| Compound | Space group | Case | Method | Result | experiment |
|---|---|---|---|---|---|
| In2Ga2AlP5 | R3m | at 0.5 GPa | DFT-PBE | cell length a 4.013 Å; cell parameter along the c axis 49.30 Å; theoretical density 3.992 g cm⁻³; average distance from each atom to its closest neighbor 2.413 Å; minimum first-shell coordination distance d<sub>min</sub> of Ga 2.371 Å; distance from gallium to the furthest atom in its first coordination sphere 2.435 Å | - |
| La<sub>2</sub>FeCoO<sub>6</sub> | P-1, #2 | +1.5% axial strain in the [100] direction | DFT-PBEsol | cell length a 5.457 Å; cell length b 5.387 Å; cell parameter along the c axis 5.403 Å; theoretical density 7.224 g cm⁻³; average distance from each atom to its closest neighbor 2.008 Å; minimum first-shell coordination distance d<sub>min</sub> of O 1.898 Å | - |
| W<sub>2</sub>Re<sub>2</sub>S<sub>4</sub>TeSe<sub>3</sub> | Pm, #6 | P = 1 GPa | PBE+D3(BJ) | cell length a 5.591 Å; cell length b 3.205 Å; cell parameter along the c axis 12.46 Å; theoretical density 9.167 g cm⁻³; average distance from each atom to its closest neighbor 2.445 Å; minimum first-shell coordination distance d<sub>min</sub> of Re 2.360 Å | - |
| monoclinic WO3 | P21/c | - | DFT-PBE | cell length a 7.740 Å; cell length b 7.552 Å; cell parameter along the c axis 7.858 Å; theoretical density 6.705 g cm⁻³; average distance from each atom to its closest neighbor 1.820 Å; interaxial angle β in the conventional cell 90.01 degrees | a = 7.297, b = 7.528, c = 7.68 Å (monoclinic, powder, P21/n setting, XRD Rietveld refinement, on the paper's own axes), density = 7.2 g/cm³ (monoclinic) |
| wurtzite zinc sulfide | - | +2% equibiaxial strain in (0001) | DFT-PBE | cell length a 3.923 Å; cell parameter along the c axis 6.237 Å; theoretical density 3.892 g cm⁻³; average distance from each atom to its closest neighbor 2.369 Å; minimum first-shell coordination distance d<sub>min</sub> of Zn 2.369 Å; distance from zinc to the furthest atom in its first coordination sphere 2.386 Å | unstrained ZnS (wurtzite 2H, P63mc): density = 4.09 g/cm³ (X-ray density); unstrained ZnS (wurtzite, P63mc): a = 3.814, c = 6.257 Å |
| Cd<sub>4</sub>S<sub>2</sub>SeTe | R3m, #160 | +1% equibiaxial strain in (0001) | DFT-PBEsol | cell length a 4.324 Å; cell parameter along the c axis 41.75 Å; theoretical density 5.310 g cm⁻³; average distance from each atom to its closest neighbor 2.584 Å; minimum first-shell coordination distance d<sub>min</sub> of Cd 2.516 Å; distance from cadmium to the furthest atom in its first coordination sphere 2.809 Å | - |
| MnFe2Pd4Pt5 | Pmm2 | -1% uniaxial strain along [010] | DFT-PBEsol | cell length a 3.858 Å; cell length b 3.813 Å; cell parameter along the c axis 11.60 Å; theoretical density 15.26 g cm⁻³; average distance from each atom to its closest neighbor 2.701 Å; minimum first-shell coordination distance d<sub>min</sub> of Pd 2.693 Å | - |
| Mg2TiGeO6 | R3 | +1.6% biaxial strain in the (0001) plane | DFT-PBE | cell length a 5.144 Å; cell parameter along the c axis 13.79 Å; theoretical density 4.181 g cm⁻³; average distance from each atom to its closest neighbor 1.933 Å; minimum first-shell coordination distance d<sub>min</sub> of Ge 1.883 Å; distance from germanium to the furthest atom in its first coordination sphere 2.032 Å | - |
| HfPtS4 | P2/m | -1.5% biaxial strain in the (100) plane | r²SCAN+D3(BJ) | cell length a 5.855 Å; cell length b 3.540 Å; cell parameter along the c axis 5.856 Å; theoretical density 6.868 g cm⁻³; average distance from each atom to its closest neighbor 2.433 Å; minimum first-shell coordination distance d<sub>min</sub> of S 2.405 Å | - |
| iron tellurate | P4<sub>2</sub>/mnm, #136 | ISPIN = 1 | DFT-PBEsol | cell length a 4.410 Å; cell parameter along the c axis 8.932 Å; theoretical density 6.410 g cm⁻³; average distance from each atom to its closest neighbor 1.890 Å | Fe2TeO6 (P42/mnm): a = 4.606, c = 9.092 Å (diffraction) |
| Bi<sub>4</sub>AsO<sub>4</sub>Br | C2/m, #12 | -1% axial strain in the [100] direction | DFT-PBE | cell length a 12.80 Å; cell length b 3.936 Å; cell parameter along the c axis 8.160 Å; theoretical density 8.777 g cm⁻³; average distance from each atom to its closest neighbor 2.435 Å; minimum first-shell coordination distance d<sub>min</sub> of Br 3.353 Å | - |
| AgLiSb<sub>2</sub>F<sub>12</sub> | R-3m, #166 | P = 10 GPa | DFT-PBEsol | cell length a 5.227 Å; cell parameter along the c axis 29.40 Å; theoretical density 4.198 g cm⁻³; average distance from each atom to its closest neighbor 1.881 Å; minimum first-shell coordination distance d<sub>min</sub> of F 1.831 Å; distance from fluorine to the furthest atom in its first coordination sphere 1.886 Å | - |
| titanium bismuth iron oxide TiBiFe2O6 | R3, rhombohedral | biaxially strained by +2% in the (0001) plane | DFT-PBEsol | cell length a 5.375 Å; cell parameter along the c axis 13.71 Å; theoretical density 6.747 g cm⁻³; average distance from each atom to its closest neighbor 2.000 Å; minimum first-shell coordination distance d<sub>min</sub> of Ti 1.952 Å; distance from titanium to the furthest atom in its first coordination sphere 2.053 Å | - |
| AlB2-type YB2 | P6/mmm | -1% biaxial strain in the (0001) plane | DFT-PBE | cell length a 3.263 Å; cell parameter along the c axis 3.873 Å; theoretical density 5.140 g cm⁻³; average distance from each atom to its closest neighbor 2.156 Å; minimum first-shell coordination distance d<sub>min</sub> of B 1.884 Å; distance from boron to the furthest atom in its first coordination sphere 1.884 Å | unstrained YB2 (AlB2 type, P6/mmm): a = 3.29, c = 3.835 Å, density = 5.05 g/cm³ (calculated from lattice parameters) |
| B<sub>2</sub>NP | P-6m2, #187 | - | rev-vdW-DF2 | cell length a 2.921 Å; cell parameter along the c axis 6.595 Å; theoretical density 2.269 g cm⁻³; average distance from each atom to its closest neighbor 1.687 Å | - |
| AlB<sub>3</sub>N<sub>4</sub> | C2/m, #12 | P = 4 GPa | r²SCAN+D3(BJ) | cell length a 24.74 Å; cell length b 2.588 Å; cell parameter along the c axis 4.438 Å; theoretical density 2.700 g cm⁻³; average distance from each atom to its closest neighbor 1.488 Å; minimum first-shell coordination distance d<sub>min</sub> of B 1.371 Å | - |
| Na<sub>6</sub>ZnSn<sub>2</sub> | C2/m, #12 | +1.2% equibiaxial strain in (010) | DFT-PBEsol | cell length a 10.11 Å; cell length b 5.408 Å; cell parameter along the c axis 9.350 Å; theoretical density 2.894 g cm⁻³; average distance from each atom to its closest neighbor 2.985 Å; minimum first-shell coordination distance d<sub>min</sub> of Zn 2.570 Å | Na6ZnSn2 (C2/m): a = 10.077, b = 5.473, c = 9.316 Å (single crystal, 293 K, single-crystal X-ray diffraction, on the paper's own axes) |
| In<sub>3</sub>GaP<sub>4</sub> | Cm, #8 | -0.5% equibiaxial strain in (100) | DFT-PBE | cell length a 15.33 Å; cell length b 4.102 Å; cell parameter along the c axis 7.113 Å; theoretical density 4.503 g cm⁻³; average distance from each atom to its closest neighbor 2.479 Å; minimum first-shell coordination distance d<sub>min</sub> of In 2.526 Å | - |
| cadmium metasilicate | C2/m, #12 | - | DFT-PBE | cell length a 13.90 Å; cell length b 2.995 Å; cell parameter along the c axis 6.068 Å; theoretical density 4.986 g cm⁻³; average distance from each atom to its closest neighbor 1.758 Å; interaxial angle β in the conventional cell 96.56 degrees | CdSiO3 (rhombic): density = 4.93 g/cm³ |
| Hf<sub>2</sub>TaS<sub>3</sub>Se<sub>3</sub> | P3m1, #156 | -3.6% equibiaxial strain in (0001) | PBE+D3(BJ) | cell length a 3.442 Å; cell parameter along the c axis 18.00 Å; theoretical density 7.830 g cm⁻³; average distance from each atom to its closest neighbor 2.535 Å; minimum first-shell coordination distance d<sub>min</sub> of Se 2.604 Å; distance from selenium to the furthest atom in its first coordination sphere 2.636 Å | - |
| Dy<sub>2</sub>Co<sub>3</sub>Sn<sub>2</sub>Si<sub>3</sub> | Ibam, #72 | - | DFT-PBE | cell length a 9.868 Å; cell length b 12.13 Å; cell parameter along the c axis 5.651 Å | - |
| Pb<sub>2</sub>ZrSnO<sub>6</sub> | Cm, #8 | -1.2% equibiaxial strain in (001) | DFT-PBEsol | cell length a 8.176 Å; cell length b 8.105 Å; cell parameter along the c axis 4.210 Å; theoretical density 8.575 g cm⁻³; average distance from each atom to its closest neighbor 2.098 Å; minimum first-shell coordination distance d<sub>min</sub> of O 2.002 Å | - |
| GaAl<sub>5</sub>N<sub>4</sub>As<sub>2</sub> | P3m1, #156 | +1.5% equibiaxial strain in (0001) | DFT-PBE | cell length a 3.450 Å; cell parameter along the c axis 17.06 Å; theoretical density 3.875 g cm⁻³; average distance from each atom to its closest neighbor 2.014 Å; minimum first-shell coordination distance d<sub>min</sub> of As 2.334 Å; distance from arsenic to the furthest atom in its first coordination sphere 2.496 Å | - |
| spinel FeCr2S4 | Fd-3m | - | DFT-PBE | cell length a 9.903 Å; theoretical density 3.941 g cm⁻³; average distance from each atom to its closest neighbor 2.314 Å; minimum first-shell coordination distance d<sub>min</sub> of S 2.280 Å; distance from sulfur to the furthest atom in its first coordination sphere 2.400 Å | a = 9.998 Å (spinel), density = 3.81 g/cm³ (daubreelite, spinel) |
| Al<sub>3</sub>GaN<sub>4</sub> | Pm-3m, #221 | P = 3 GPa | DFT-PBEsol | cell length a 4.079 Å; theoretical density 5.056 g cm⁻³; average distance from each atom to its closest neighbor 2.040 Å; minimum first-shell coordination distance d<sub>min</sub> of N 2.040 Å; distance from nitrogen to the furthest atom in its first coordination sphere 2.040 Å; (V − V<sub>0</sub>)/V<sub>0</sub> -1.139 % | - |
| AuCuIn | Cmcm, #63 | -1% equibiaxial strain in (001) | DFT-PBE | cell length a 3.228 Å; cell length b 14.22 Å; cell parameter along the c axis 4.567 Å; theoretical density 11.89 g cm⁻³; average distance from each atom to its closest neighbor 2.743 Å; minimum first-shell coordination distance d<sub>min</sub> of Cu 2.731 Å | - |
| MgZnO<sub>2</sub> | P3m1, #156 | -1.5% equibiaxial strain in (0001) | DFT-PBEsol | cell length a 3.218 Å; cell parameter along the c axis 5.214 Å; theoretical density 4.320 g cm⁻³; average distance from each atom to its closest neighbor 1.962 Å; minimum first-shell coordination distance d<sub>min</sub> of O 1.952 Å; distance from oxygen to the furthest atom in its first coordination sphere 1.980 Å | - |
| BaTe2 | I4/mcm | +1% biaxial strain in the (001) plane | DFT-PBEsol | cell length a 7.137 Å; cell parameter along the c axis 8.865 Å; theoretical density 5.774 g cm⁻³; average distance from each atom to its closest neighbor 3.051 Å; minimum first-shell coordination distance d<sub>min</sub> of Te 2.806 Å; distance from tellurium to the furthest atom in its first coordination sphere 2.806 Å | unstrained BaTe2 (I4/mcm): a = 7.181, c = 8.898 Å (single crystal, single-crystal X-ray diffraction) |
| W<sub>4</sub>SeTe<sub>7</sub> | Pm, #6 | - | PBE+D3(BJ) | cell length a 6.198 Å; cell length b 3.461 Å; cell parameter along the c axis 13.52 Å; theoretical density 9.783 g cm⁻³; average distance from each atom to its closest neighbor 2.721 Å; interaxial angle β in the conventional cell 91.87 degrees | - |
| Pb<sub>4</sub>SnSe<sub>5</sub> | I4/mmm, #139 | -1.6% axial strain in the [001] direction | DFT-PBE | cell length a 4.383 Å; cell parameter along the c axis 30.45 Å; theoretical density 7.621 g cm⁻³; average distance from each atom to its closest neighbor 3.026 Å; minimum first-shell coordination distance d<sub>min</sub> of Se 2.990 Å; distance from selenium to the furthest atom in its first coordination sphere 3.099 Å | - |
| LaB12Pb | P4/mmm | +2% biaxial strain in the (001) plane | DFT-PBEsol | cell length a 4.243 Å; cell parameter along the c axis 8.315 Å; theoretical density 5.277 g cm⁻³; average distance from each atom to its closest neighbor 1.898 Å; minimum first-shell coordination distance d<sub>min</sub> of La 3.080 Å; distance from lanthanum to the furthest atom in its first coordination sphere 3.113 Å | - |
| MoReS<sub>2</sub>Se<sub>2</sub> | P-6m2, #187 | +1.5% equibiaxial strain in (0001) | r²SCAN+D3(BJ) | cell length a 3.242 Å; cell parameter along the c axis 12.53 Å; theoretical density 7.340 g cm⁻³; average distance from each atom to its closest neighbor 2.467 Å; minimum first-shell coordination distance d<sub>min</sub> of S 2.419 Å; distance from sulfur to the furthest atom in its first coordination sphere 2.419 Å | - |